Calculations on A-site-ordered perovskite CaCu₃Cr₄O₁₂ with DFT-r2SCAN yield a mean atomic volume of 9 Å³/atom. With DFT-r2SCAN, we obtain for K3SbSe3 (space group R3c) a mean atomic volume of 34 Å³/atom. In the lab, K3SbSe3 (P213) shows a volume of 33.51 Å³/atom (diffraction). Calculations on TlAlTi₃O₈ (thallium aluminum titanium oxide) (space group R3̄m, No. 166) with r2SCAN+rVV10 yield a mean atomic volume of 15 Å³/atom. Calculations on CsRbPb₂F₆ (cesium rubidium lead fluoride) (space group Pmc2₁, No. 26) with r2SCAN+rVV10 yield a mean atomic volume of 20 Å³/atom. Calculations on AgAuF₄ (silver tetrafluoroaurate) (space group C2/m, No. 12) with DFT-r2SCAN yield a mean atomic volume of 16 Å³/atom. In experiments on AgAuF4 (I4/mcm), the volume is 15.12 Å³/atom (diffraction). With DFT-r2SCAN, we obtain for intermetallic Y₄FeGa₁₂ (space group Im3̄m, No. 229) a mean atomic volume of 18 Å³/atom. Experiment gives Y4FeGa12 (Im-3m) a volume of 18.48 Å³/atom (298 K, diffraction). With r2SCANh, we obtain for InAl₂P₃ (indium aluminum phosphide) (space group Cmc2₁, No. 36) a mean atomic volume of 22 Å³/atom. Calculations on Cu₂MnO₄ (copper manganese oxide) (space group Fd3̄m, No. 227) with DFT-r2SCAN yield a mean atomic volume of 10 Å³/atom. With DFT-r2SCAN, we obtain for TmPdGe2 (space group Immm) a mean atomic volume of 19 Å³/atom. With DFT-r2SCAN, we obtain for Tl₂ReBr₆ (thallium rhenium bromide) (space group Fm3̄m, No. 225) a mean atomic volume of 31 Å³/atom. Calculations on Fe1 O6 Rh1 Sb1 (space group P4₂nm, No. 102) with r2SCAN+U yield a mean atomic volume of 11 Å³/atom. Calculations on As1 Os1 Te1 (space group P2₁, No. 4) with DFT-r2SCAN yield a mean atomic volume of 20 Å³/atom. Calculations on YMn₂O₄ (yttrium manganese oxide) (space group P2₁/m, No. 11) with DFT-r2SCAN yield a mean atomic volume of 12 Å³/atom. With DFT-PBE, we obtain for Ru1 S1 Sb1 (space group F4̄3m, No. 216) a mean atomic volume of 22 Å³/atom. Calculations on ScTiGe (space group I4/mmm) with DFT-r2SCAN yield a mean atomic volume of 19 Å³/atom. Calculations on TlSn₂Br₅ (thallium tin bromide) (space group I4/mcm, No. 140) with HSE06+D3 yield a mean atomic volume of 31 Å³/atom. Calculations on Ba2Sr2As2Te (space group P63/mmc) with r2SCAN+rVV10 yield a mean atomic volume of 39 Å³/atom. With r2SCAN+rVV10, we obtain for K₃As₇ (potassium arsenide) (space group P1̄, No. 2) a mean atomic volume of 32 Å³/atom. Calculations on TiAl9 (space group Cmmm) with DFT-PBE yield a mean atomic volume of 16 Å³/atom. With DFT-PBE, we obtain for intermetallic Au₃Al₄ (space group I4̄3d, No. 220) a mean atomic volume of 17 Å³/atom. With DFT-r2SCAN, we obtain for intermetallic YPtSn (space group Imm2, No. 44) a mean atomic volume of 22 Å³/atom. Calculations on LaHf₃N₅ (lanthanum hafnium nitride) (space group Cm, No. 8) with DFT-PBEsol yield a mean atomic volume of 14 Å³/atom. Calculations on Br2 Cl4 Sn3 (space group Amm2, No. 38) with r2SCAN+rVV10 yield a mean atomic volume of 28 Å³/atom. With DFT-r2SCAN, we obtain for CsNa2Zn3As3 (space group P63/mcm) a mean atomic volume of 26 Å³/atom.